Calculated properties

crystal  symmetry  system  functional  remark  result  observed
TiPtLa2O6  P4/mmm  at 6 GPa  DFT (PBEsol)  -  cell length a 4.020 Å; ρ 8.372 g cm⁻³; ⟨dNN⟩ 2.098 Å; mean Pt-site bond distance (CN = 6) 1.988 Å  -
Ta2V2Ni2O9  P-3c1  -  PBE+U  -  cell length a 5.211 Å; lattice parameter c 14.51 Å  -
Mo4SSeTe6  Pm  -0.75% uniaxial strain along [010]  rev-vdW-DF2  -  cell length a 5.988 Å; length of lattice vector b 3.431 Å; lattice parameter c 13.89 Å; ρ 7.337 g cm⁻³; ⟨dNN⟩ 2.604 Å; d_min(S–first shell) 2.418 Å  -
Cd2SSe  P3m1  +0.75% biaxial strain in the (0001) plane  DFT (PBEsol)  -  cell length a 4.247 Å; lattice parameter c 6.835 Å; ρ 5.224 g cm⁻³; ⟨dNN⟩ 2.561 Å; d_min(Cd–first shell) 2.532 Å; distance from cadmium to the furthest atom in its first coordination sphere 2.646 Å  -
CrVCl6  -  2D sheet  DFT (PBEsol)  -  cell length a 5.981 Å; ⟨dNN⟩ 2.329 Å; height difference Δz between the highest and lowest atoms 2.665 Å; d_min(Cr–first shell) 2.326 Å; distance from chromium to the furthest atom in its first coordination sphere 2.326 Å  -
OsMnTi2  Fm-3m  at 6 GPa  DFT (PBE)  -  cell length a 6.036 Å; ρ 10.30 g cm⁻³; ⟨dNN⟩ 2.614 Å; d_min(Mn–first shell) 2.614 Å; distance from manganese to the furthest atom in its first coordination sphere 2.614 Å; relative volume change -2.703 %  -
Pb3CdCs4Br12  Im-3m  -  r2SCAN meta-GGA  -  cell length a 11.68 Å; ρ 4.635 g cm⁻³; ⟨dNN⟩ 3.122 Å  -
ordered Sn0.3Ge0.4Si0.3  Cm  +3% biaxial strain in the (11-20) plane  r2SCAN meta-GGA  -  cell length a 7.408 Å; length of lattice vector b 4.085 Å; lattice parameter c 17.68 Å; ρ 4.581 g cm⁻³; ⟨dNN⟩ 2.522 Å; d_min(Sn–first shell) 2.609 Å  -
ordered Ta0.5Nb0.5Co2  P-6m2  no spin  DFT (PBE)  -  cell length a 4.752 Å; lattice parameter c 7.752 Å; ρ 11.16 g cm⁻³; ⟨dNN⟩ 2.500 Å  -
Bi3AsO7  P-1  -1% biaxial strain in the (001) plane  DFT (PBE)  -  cell length a 6.384 Å; length of lattice vector b 7.070 Å; lattice parameter c 7.612 Å; ρ 8.438 g cm⁻³; ⟨dNN⟩ 2.006 Å; d_min(As–first shell) 1.833 Å  -
Zn3Cd2S4Se  R3m  at 1.5 GPa  r2SCAN meta-GGA  -  cell length a 3.945 Å; lattice parameter c 48.96 Å; ρ 4.743 g cm⁻³; ⟨dNN⟩ 2.390 Å; d_min(Cd–first shell) 2.488 Å; distance from cadmium to the furthest atom in its first coordination sphere 2.518 Å  -
Ca3Hf3Al2C2  P-4m2  +0.5% uniaxial strain along [110]  DFT (PBE)  -  cell length a 4.667 Å; lattice parameter c 9.468 Å; ρ 5.909 g cm⁻³; ⟨dNN⟩ 2.496 Å; d_min(C–first shell) 2.176 Å; distance from carbon to the furthest atom in its first coordination sphere 2.558 Å  -
Al6Ni5Co  P2/m  -1.6% biaxial strain in the (001) plane  DFT (PBE)  -  cell length a 6.331 Å; length of lattice vector b 2.850 Å; lattice parameter c 8.227 Å; ρ 5.990 g cm⁻³; ⟨dNN⟩ 2.474 Å; d_min(Co–first shell) 2.460 Å  -
InYN2  P4/mmm  at 3 GPa  DFT (PBE)  -  cell length a 3.391 Å; lattice parameter c 4.795 Å; ρ 6.979 g cm⁻³; ⟨dNN⟩ 2.398 Å; mean Y-site bond distance (CN = 6) 2.398 Å  -
TaVO5  P21/m  -1% biaxial strain in the (100) plane  DFT (PBE)  -  cell length a 4.008 Å; length of lattice vector b 3.708 Å; lattice parameter c 12.37 Å; ρ 5.635 g cm⁻³; ⟨dNN⟩ 1.790 Å; d_min(V–first shell) 1.601 Å  -
monoclinic tungsten trioxide  P2_1/c  +0.8% uniaxial strain along [001]  DFT (PBE)  doubtful: the cells may differ in a second way, such as a distortion that only some of them made, so their differences needn't come from the stated change  cell length a 7.676 Å; length of lattice vector b 7.565 Å; ρ 6.687 g cm⁻³; ⟨dNN⟩ 1.810 Å; d_min(O–first shell) 1.777 Å; distance from oxygen to the furthest atom in its first coordination sphere 1.966 Å  WO3 (monoclinic, P21/c): a = 7.297, b = 7.528, c = 7.68 Å (powder, P21/n setting, XRD Rietveld refinement, on the paper's own axes); unstrained WO3 (P21/c): density 7.16 g/cm³ (specific gravity)
InNi2Dy4Ge4  C2/m  -  DFT (PBE)  -  cell length a 15.52 Å; length of lattice vector b 4.244 Å; lattice parameter c 7.047 Å; β (conventional cell) 108.7 °  -
AgCuAl  P3m1  -1.2% uniaxial strain along [0001]  DFT (PBEsol)  -  cell length a 2.820 Å; lattice parameter c 6.331 Å; ρ 7.553 g cm⁻³; ⟨dNN⟩ 2.590 Å; d_min(Al–first shell) 2.530 Å; distance from aluminum to the furthest atom in its first coordination sphere 2.820 Å  -
Na2AlInSi4O12  C2  +1.2% biaxial strain in the (001) plane  DFT (PBE)  -  cell length a 9.924 Å; length of lattice vector b 9.050 Å; lattice parameter c 5.378 Å; ρ 3.570 g cm⁻³; ⟨dNN⟩ 1.748 Å; d_min(Si–first shell) 1.603 Å  -
Ta2ZrCdO8  Cm  -  DFT (PBE)  -  cell length a 15.82 Å; length of lattice vector b 3.776 Å; lattice parameter c 5.411 Å; ρ 7.127 g cm⁻³; ⟨dNN⟩ 1.975 Å; β (conventional cell) 91.45 °  -
elpasolite cesium sodium lanthanum chloride  Fm-3m  -  DFT (PBEsol)  -  cell length a 10.91 Å; ρ 3.276 g cm⁻³; ⟨dNN⟩ 2.948 Å  a = 10.992 Å (X-ray powder diffraction); Cs2NaLaCl6 (elpasolite, Fm-3m): density 3.26 g/cm³ (single crystal, Ce-doped)
SnSi7  P-43m  -  DFT (PBE)  -  cell length a 5.612 Å; ρ 2.963 g cm⁻³; ⟨dNN⟩ 2.413 Å; d_min(Sn–first shell) 2.546 Å; distance from tin to the furthest atom in its first coordination sphere 2.546 Å  -
MgCo3Ni3Sn6  Cmm2  +1.6% biaxial strain in the (001) plane  DFT (PBEsol)  -  cell length a 5.381 Å; length of lattice vector b 9.306 Å; lattice parameter c 8.376 Å; ρ 8.625 g cm⁻³; ⟨dNN⟩ 2.635 Å; d_min(Ni–first shell) 2.595 Å  -
PdGeO2  R-3m  +1.2% biaxial strain in the (0001) plane  DFT (PBEsol)  -  cell length a 3.015 Å; lattice parameter c 18.61 Å; ρ 7.178 g cm⁻³; ⟨dNN⟩ 2.033 Å; d_min(Ge–first shell) 2.015 Å; distance from germanium to the furthest atom in its first coordination sphere 2.015 Å  -